Calculated properties

Tl₂Hg₃Ge₂Se₈ in C2 by r2SCAN+rVV10 -> volume 28 Å³ per atom
Ni3Fe2SiO8 in R-3m by r2SCAN -> density 5.41 g/cm³, energy above competing phases 31 meV/atom, cohesive energy 5.36 eV/atom
Ba4CoTi3O11 in I4mm by r2SCAN -> calculated least direct gap 1.36 eV
K₂FeF₅ in C2/m by r2SCAN+U -> energy of formation -2.9 eV per atom
Hg₈O₅Br₂ in P1 by r2SCAN+rVV10 -> calculated band gap 1.4 eV
Ni₃O₄ in Cmmm by r2SCAN+U -> calculated least direct gap 1.43 eV
BaYTa₂N₅ in P4/mmm by HSE06 -> calculated band gap 0.0 eV
V5C3H2 in C2/m by r2SCAN -> net moment 0.0 μB per atom
defect chalcopyrite ZnGa₂S₄ by r2SCAN -> volume 21 Å³ per atom
Y3O3BrCl2 in Pmmn by r2SCAN -> bulk modulus 34 GPa
ordered RbK₂Sb₀.₅P₀.₅ in R3̄m by r2SCAN+rVV10 -> volume 34 Å³ per atom
rutile PdF₂ in P4₂/mnm by PBE0 -> volume 14 Å³ per atom [expt.: volume 13.87 Å³/atom (diffraction)]
Tl₂Pb₃Se₄ in C2/m by r2SCAN+rVV10 -> calculated least direct gap 0.73 eV
KCuTe in P6₃/mmc by r2SCAN+rVV10 -> calculated least direct gap 1.12 eV
CsCuMgSe₂ in I4̄m2 by PBE -> energy above competing phases -42 meV/atom
MnRh₂ in Pnma by r2SCAN -> net moment 0.0 μB per atom
Ca4FeO5 in R-3m by r2SCAN+U -> calculated band gap 2.8 eV
KBa2FeSe4 in I-42m by r2SCAN -> net moment 0.0 μB per atom
Cs₃Ni₂Cl₇ in I4/mmm by PBE -> net moment 0.0 μB per atom
Tl₂VO₃ in P2₁/m by r2SCAN+U -> energy of formation -1.6 eV per atom
CdZnPN₃ in Cc by HSEsol -> calculated least direct gap 3.96 eV, density 6.18 g/cm³, energy above competing phases 42 meV/atom
SrI₂ in P4₂/m by r2SCAN+rVV10 -> density 2.83 g/cm³, cohesive energy 3.50 eV/atom [expt.: SrI2 (Pbca): density 4.437 g/cm³, cohesive energy 3.23 eV per atom (heats of formation)]
FeSb₃ in Im3̄ by r2SCAN with spin-orbit coupling in second variation -> orbital moment of the most magnetic atom in r2SCAN 0.065 μB
BeSiN2 in P-4m2 by AFQMC on cohesion (against r2SCAN) -> correction by AFQMC to the cohesive energy -0.01 eV per atom
RbAgF₄ in I4/mcm by r2SCAN -> energy of formation -1.9 eV per atom
CdS₂O₇ in P2₁/c by r2SCANh -> volume 14 Å³ per atom
AgFeOBr₂ in Pmmn by r2SCAN+U+rVV10 -> largest atomic moment 3.85 μB, magnetisation 0.00 T, lead of parallel spins over the best other order -108 meV per magnetic atom
GdAg₂ in Imma by r2SCAN+rVV10 -> volume 22 Å³ per atom [expt.: GdAg2 (I4/mmm): volume 21.84 Å³/atom (diffraction)]
Ba₄Co₂O₃(PO₄)₂ in R3̄m by r2SCAN+U -> volume 14 Å³ per atom
Na₂Ta₂V₂O₁₁ in R3̄m by r2SCAN+U -> density 4.89 g/cm³, energy above competing phases 55 meV/atom
GdTa₂B₆ in P6/mmm by PBE -> volume 10 Å³ per atom
calcite-type AlBO₃ in R3̄c by PBEsol -> density 3.59 g/cm³